{"compound": "CaFe4Sb12", "space_group": "Im-3", "system": "neutral Sb vacancy, 34-atom cell, from the pure elements", "method": "DFT (PBEsol)", "E_form [eV]": 2.56}
{"compound": "indium aluminum antimonide InAl5Sb6", "space_group": "Cm", "method": "DFT (r2SCAN)", "calculated largest eigenvalue gap in the neighborhood of the Fermi level [eV]": 1.185, "calculated energy of the lowest unoccupied state relative to the highest occupied state [eV]": 1.185}
{"compound": "lithium silver chloride LiAg3Cl4", "space_group": "I-42m", "system": "S_Cl, 25% S-doped", "method": "DFT (PBEsol)", "lattice constant a [Å]": 5.578, "unit-cell edge length c [Å]": 11.41, "average distance from the impurity site to the 4 nearest atoms [Å]": 2.364, "volumetric strain based on volume per atom [%]": -7.813}
{"compound": "H6AlO4Br", "space_group": "C2/c", "system": "Cl substituting for Br, 1 in 4", "method": "DFT (PBEsol)", "remark": "doubtful: the cell isn't fully relaxed", "calculated largest eigenvalue gap in the neighborhood of the Fermi level [eV]": 4.998, "calculated energy of the lowest unoccupied state relative to the highest occupied state [eV]": 4.998}
{"compound": "ordered Hf0.75Ti0.25Al2", "space_group": "R3m", "method": "hybrid DFT (HSE06)", "D(E) averaged from about 0.4 eV below to about 0.4 eV above E_F [states/eV per atom]": 0.255}
{"compound": "C2 N3 Ta4 W1", "space_group": "P3m1", "system": "Nb_Ta (site 2 of 4), 1 out of 16", "method": "PET-OMat-S (machine-learned potential)", "ΔE_sub [eV]": 0.14}
{"compound": "Zr2ZnAl intermetallic", "system": "slab model of the (010) surface, ~8 Å thick, indexed on the ordered crystal's axes", "method": "optB88-vdW", "calculated band gap E_g [eV]": 0.00}
{"compound": "rock-salt aluminum nitride", "system": "As_Al, 1 out of 27", "method": "DFT (PBEsol)", "calculated largest eigenvalue gap in the neighborhood of the Fermi level [eV]": 3.433, "calculated energy of the lowest unoccupied state relative to the highest occupied state [eV]": 3.433, "expt.": "undoped AlN (phase not stated): band gap 6.2 eV (extrapolated to 0 K, Varshni fit)"}
{"compound": "L12 MnNi3", "space_group": "Pm-3m", "system": "(311) surface, 4.2 Å film", "method": "DFT (r2SCAN)", "surface formation energy [J m-2]": 2.49}
{"compound": "tungsten boride W3B2", "space_group": "P4/mbm", "system": "Vac_B⁰, simulation box of 30 atoms", "method": "DFT (r2SCAN)", "average outward movement of the atoms coordinating the defect site [Å]": -0.006, "maximum host-atom displacement Δr_max [Å]": 0.040}
{"compound": "barium hafnium nitride BaHfN2", "space_group": "P4/nmm", "system": "P_N (6-fold site), 1 out of 16", "method": "DFT (PBEsol)", "calculated largest eigenvalue gap in the neighborhood of the Fermi level [eV]": 0.901, "calculated energy of the lowest unoccupied state relative to the highest occupied state [eV]": 0.901, "expt.": "undoped BaHfN2 (P4/nmm): band gap 2.17 eV (polycrystal, optical absorption edge)"}
{"compound": "Au5Ag2Al", "space_group": "Pbam", "system": "(100) surface, 11.2 Å film", "method": "DFT (PBEsol)", "remark": "doubtful", "D(E) averaged from about 0.2 eV below to about 0.2 eV above E_F [states/eV per atom]": 0.277}
{"compound": "As1 Hg1 P1", "space_group": "P3m1", "method": "DFT (r2SCAN)", "D(E) averaged from about 0.2 eV below to about 0.2 eV above E_F [states/eV per atom]": 0.113}
{"compound": "Pd4NiAlP", "space_group": "P4/mmm", "system": "neutral Ni interstitial, 28-atom cell", "method": "MS0", "D(E) averaged from about 0.4 eV below to about 0.4 eV above E_F [states/eV per atom]": 0.381}
{"compound": "BeCd2SeTe2", "space_group": "Imm2", "method": "hybrid DFT (HSE06)", "calculated band gap E_g [eV]": 1.70}
{"compound": "Ru2Ir3Zn intermetallic", "space_group": "P4/mmm", "system": "Mn_Ru, 12.5% Mn-doped", "method": "DFT (r2SCAN)", "D(E) averaged from about 0.4 eV below to about 0.4 eV above E_F [states/eV per atom]": 0.786, "spin polarisation of the electronic states near the Fermi level [%]": 7.72, "net spin magnetisation per cell [μB]": 2.133, "maximum site-projected spin moment [μB]": 3.366}
{"compound": "HfPd8Al2 intermetallic", "space_group": "Immm", "system": "(010)-oriented surface, 10.3 Å thick layer", "method": "HISS", "D(E) averaged from about 0.2 eV below to about 0.2 eV above E_F [states/eV per atom]": 0.187}
{"compound": "CZTS", "space_group": "I-42m", "system": "Ta_Sn, 1 out of 4", "method": "B3LYP", "remark": "doubtful", "net spin magnetisation per cell [μB]": 0.000, "maximum site-projected spin moment [μB]": 0.000}
{"compound": "RbLi2BiCl6", "space_group": "R-3", "system": "Sb substituting for Bi, 1 in 4", "method": "DFT (PBEsol)", "ΔE_sub [eV]": 0.55}
{"compound": "cubic perovskite strontium metasilicate", "system": "La_Sr, 1 out of 8", "method": "hybrid DFT (HSE06)", "remark": "doubtful", "net spin magnetisation per cell [μB]": 0.000, "maximum site-projected spin moment [μB]": 0.000}
{"compound": "ZrMo2O8", "space_group": "C2/c", "method": "DFT (r2SCAN)", "remark": "doubtful: two programs disagree under PBEsol", "extinction coefficient k at 193 nm": 1.247}
{"compound": "tetragonal perovskite SnTiO3", "space_group": "P4mm", "method": "rVV10", "bulk modulus B_0 [GPa]": 72, "expt.": "SnTiO3 (R-3): bulk modulus 23 GPa (synchrotron powder diffraction in a diamond anvil cell to 19 GPa)"}
{"compound": "ScAg8Zn2 intermetallic", "space_group": "C2/m", "system": "(110)-oriented surface, 11.9 Å thick layer", "method": "hybrid DFT (HSE06)", "D(E) averaged from about 0.2 eV below to about 0.2 eV above E_F [states/eV per atom]": 0.334}
{"compound": "Bi6Se2S4Te3", "space_group": "Cm", "method": "revTPSS", "remark": "doubtful: it includes the strain energy of another functional's geometry", "formation energy from the elements [eV/atom]": -0.29}
{"compound": "H1 La1 O1(110)", "space_group": "F-43m", "system": "7.9 Å thick layer", "method": "hybrid DFT (HSE06)", "slab thickness between the outermost nuclei [Å]": 6.502, "shortest nearest-neighbor distance [Å]": 2.287}
{"compound": "Co7Ag3 intermetallic", "space_group": "Amm2", "method": "EAM (force field)", "average volume per atom [A^3/atom]": 13.1}
{"compound": "ordered Mg0.2Zn0.8S0.8Se0.2", "space_group": "Imm2", "method": "r2SCAN+SOC", "directionally averaged hole effective mass (harmonic mean) [m0]": 0.525}
{"compound": "niobium manganese silicide Nb2MnSi2", "space_group": "P4/mbm", "method": "DFT (r2SCAN)", "remark": "not the ground state", "average volume per atom [A^3/atom]": 15.0}
{"compound": "sodium chromium oxide Na3CrO4", "space_group": "I-42m", "system": "(100)-oriented surface, 10.0 Å thick layer", "method": "PET-OMat-S (machine-learned potential)", "surface formation energy [J m-2]": 0.65}
{"compound": "ordered Hf0.5Zr0.25Ti0.25Se2", "space_group": "P2", "system": "two-dimensional crystal, 2-layer-thick film", "method": "r2SCAN+D3(BJ)", "calculated band gap E_g [eV]": 0.47}
{"compound": "Ag2 Ba1 S2 Si1 Te2(100)", "space_group": "C2", "system": "7.1 Å thick layer", "method": "HSE12s", "valence band maximum below the vacuum level [eV]": 6.03}
{"compound": "strontium bismuth tin oxide SrBi2SnO6", "space_group": "R3", "system": "In_Sn, 1 out of 4", "method": "hybrid DFT (HSE06)", "calculated largest eigenvalue gap in the neighborhood of the Fermi level [eV]": 3.528, "calculated energy of the lowest unoccupied state relative to the highest occupied state [eV]": 0.000}